Calculated properties

## ScCuMnGe2 [I-4m2, tetragonal]
r²SCAN results
average volume per atom: 16 Å³ per atom

## SiC (carborundum) [P42/mnm, tetragonal], uniaxially strained by -2% along [100]
vdW-DF3-opt1 results
E(ε) − E(0): 4.282 meV/atom
uniaxial tensile stress (negative in compression): -6.072 GPa

## FeCo2Mg4 [I4/mmm, tetragonal]
MACE-MPA-0 (machine-learned potential) results
G_Hill: 30.07 GPa
VRH Young's modulus: 78.37 GPa
elastic modulus C11: 81.77 GPa
elastic modulus C12: 55.37 GPa
elastic modulus C13: 58.35 GPa
elastic modulus C33: 92.30 GPa

## InGa6N7 [R3m, rhombohedral]
r²SCAN results
average volume per atom: 12 Å³ per atom

## Cd2Zn3Se3Te2 [R3m, rhombohedral]
r²SCAN results
lowest zone-centre optic mode frequency (negative when imaginary): 25.17 1/cm

## Ag2SnTe3 [Cmc21, orthorhombic]
r²SCAN results
lowest zone-centre optic mode frequency (negative when imaginary): 20.91 1/cm
κl,avg (300 K): 0.905 W/mK
isotopically pure lattice thermal conductivity κ_pure at 300 K, averaged over x, y and z: 0.907 W/mK

## Sc2TaZn6 [P6/mmm, hexagonal]
WC results
theoretical band gap Eg: 0.0 eV

## Ba2AgCuAs2 [P-6m2, hexagonal]
GGA-PBEsol results
average volume per atom: 26 Å³ per atom

## HgIn2TeSe3 [Cm, monoclinic]
HSE12 results
reciprocal of the direction-averaged inverse hole effective mass: 0.314 m0
G_Hill: 16.78 GPa
VRH Young's modulus: 42.92 GPa
highest zone-center phonon frequency of the computed cell: 208.2 1/cm
energy of mixing ΔE_mix (reference states: HgIn2Se4 and HgIn2Te4, both in space group P-42m): 4.891 meV/atom
Voigt-Reuss-Hill Poisson ratio ν_VRH: 0.279

## Sr3Lu2O5Te [P4/mmm, tetragonal]
HSE results
average volume per atom: 19 Å³ per atom

## CaBeF4 (calcium tetrafluoroberyllate) [I41/a, tetragonal], +5.4% shear, axes [110] and [001]
GGA-PBEsol results
lowest zone-centre optic mode frequency (negative when imaginary): 136.7 1/cm
orientationally averaged electronic relative permittivity εr,∞: 2.255
zero-frequency electronic refractive index (directional average): 1.502
experimental value: unstrained CaBeF4 (I41/amd): refractive index 1.388 (at 589 nm, least principal value)

## Ti2TaVC4 [R-3m, rhombohedral]
HSE results
theoretical band gap Eg: 0.0 eV

## VRhSn [F-43m, cubic]
PBEsol+DMFT results
highest long-lived on-site d-electron moment in the paramagnetic (PM) phase: 0.116 μ_B
largest unscreened (instantaneous) d-shell local moment: 1.991 μ_B

## NbNi2 [Immm, orthorhombic]
r²SCAN results
formation energy: -0.2 eV atom⁻¹

## zinc-blende copper monoxide
HSE results
remark: without LO-TO splitting
ω_max(Γ): 245 1/cm
experimental value: CuO (monoclinic (tenorite), C2/c): highest zone-centre phonon 625 cm⁻¹ (powder, 300 K, Raman spectroscopy)

## orthorhombic barium silicide, uniaxially strained by +1.5% along [001], zero transverse strain
r²SCAN results
remark: doubtful
total (electronic + ionic) dielectric constant: 18